According to r2SCAN, rock-salt niobium(IV) carbide has a compression modulus of 311 GPa. Experiment gives NbC (Fm-3m) a bulk modulus of 296 GPa.
At the PBE level, wurtzite beryllium selenide (P63mc) shows a lowest zone-center optical phonon frequency (negative if imaginary) of 98.04 1/cm, an ε_∞ (isotropic average) of 6.005, a static refractive index n(0) averaged over directions of 2.450 and a signed birefringence (n_ε − n_ω) of 0.031. As measured, BeSe (F-43m) has an electronic permittivity of 6.1.
At the GFN1-xTB (tight binding) level, Si3C (R3m) (-1% uniaxial strain along [0001]) (remark: doubtful: it relaxed to a cell whose proportions differ from the given one's by over 8%) shows a density of states within about 0.2 eV of the Fermi energy of 0.092 states/eV per atom, a strain energy E_s of 1.024 meV atom⁻¹ and a uniaxial stress (+ tensile, − compressive) of -2.290 GPa.
According to PBE, Mn3Ge (P63/mmc) (+3.6% biaxial strain in the (10-10) plane) has a lattice parameter c of 4.329 Å, a mass per unit volume of 7.832 g/cm3, a mean nearest-neighbour distance of 2.464 Å, a shortest Ge nearest-neighbour distance of 2.522 Å, a distance from Ge to its farthest first-shell neighbor of 2.743 Å and an out-of-plane strain ε_⊥ for the (10-10) orientation of -2.963 %. As measured, unstrained Mn3Ge (hexagonal DO19, P63/mmc) has a = 5.36, c = 4.32 Å.
At the PBEsol level, Ag3AuO2 (R-3m) (at 7.5 GPa) shows a computed band gap of 0.0 eV.
According to HSE06@PBE, CO6Si2 (C222) has a computed band gap of 7.8 eV.
At the PET-MAD-S 1.6+D3(BJ) (machine-learned potential) level, PbMgSe2 (P3m1) shows an atomic volume of 32 Å3/atom.
According to PBE, CoTi (P4/mmm) (at 9 GPa) has a net magnetic moment μ of 0.4 μB/atom.
According to r2SCAN, C4TaZr3 (Pm-3m) has a density of states within about 0.2 eV of the Fermi energy of 0.177 states/eV per atom, a G_H of 192.2 GPa, an isotropic Young's modulus in the Voigt–Reuss–Hill (VRH) scheme of 461.7 GPa, an elastic stiffness c11 of 526.2 GPa, an elastic stiffness c12 of 122.5 GPa and an elastic stiffness c44 of 186.1 GPa.
At the LAK level, cubic BaSnO3 (Pm-3m) shows an atomic volume of 14 Å3/atom. In experiments on it, the volume is 13.87 Å³/atom (diffraction).
According to PBE, a freestanding sheet of Sb2S3 (antimony(III) sulfide) has a computed band gap of 1.2 eV.
At the LDA level, NaCuS (P4/nmm) shows a ΔH_f of -0.8 eV/atom.
At the r2SCAN level, A-lanthanum(III) oxide (+1.6% (0001) biaxial strain, out-of-plane dimension fixed) shows a computed band gap of 4.1 eV. Experiment gives unstrained La2O3 (P-3m1) a band gap of 5.4 eV.
At the PBE level, Ba3Cd2As4 (C2/m) shows an atomic volume of 31 Å3/atom. Experimentally, Ba3Cd2As4 (C2/m) has a volume of 29.56 Å³/atom (296 K, diffraction).
According to PBEsol, Co2Sr (Fd-3m) (remark: without LO-TO splitting) has a highest-frequency Γ mode without LO–TO splitting of 181 1/cm.
At the rigid-ion Morse (force field) level, Mg5O6Zn (P2/m) (uniaxial strain ∥ [001]: -3.6%) shows a strain energy E_s of 10.07 meV atom⁻¹ and a uniaxial stress (+ tensile, − compressive) of -9.269 GPa.
According to GFN1-xTB (tight binding), TiS2 (titanium disulphide) (Pa-3) has a compression modulus of 96 GPa. When TiS2 (P-3m1) is measured, the bulk modulus is 45.9 GPa.
At the PBEsol level, GeO6SiZr (P2) (in the unit cell of TiGeSiO6) shows an effective mass of electrons of 0.61 m_e.
According to PBE, HfN3Nb2 (P-3m1) has a mass per unit volume of 10.16 g/cm3, a mean nearest-neighbour distance of 2.224 Å, a lattice parameter along the a axis of 3.152 Å, a lattice parameter c of 7.715 Å and a mean bond length between the Hf site and its 6 nearest neighbours of 2.238 Å.
At the PBEsol level, BiZr (P63/mmc) (remark: without LO-TO splitting) shows a highest-frequency Γ mode without LO–TO splitting of 188 1/cm.
According to r2SCAN, AlGa6Sb7 (Imm2) (at 1.5 GPa) has a distance from Al to its farthest first-shell neighbor of 2.651 Å and a change in cell volume of -2.563 %.
According to HSE06@PBE, AlSbO4 (aluminium antimonate) (P3121) ((0001) biaxial strain, ε = -1.5%) has a computed band gap of 4.4 eV.
According to LDA, Mn3NRh (Pm-3m) (remark: doubtful: a missing or small moment may come from starting with too little spin, or none) has a mass per unit volume of 9.372 g/cm3, a mean nearest-neighbour distance of 1.994 Å, a lattice parameter along the a axis of 3.682 Å and a mean bond length between the Mn site and its 2 nearest neighbours of 1.841 Å.
At the PBEsol level, LaPb2Ru3 (P6/mmm) (at 3 GPa) shows a net magnetic moment μ of 0.1 μB/atom.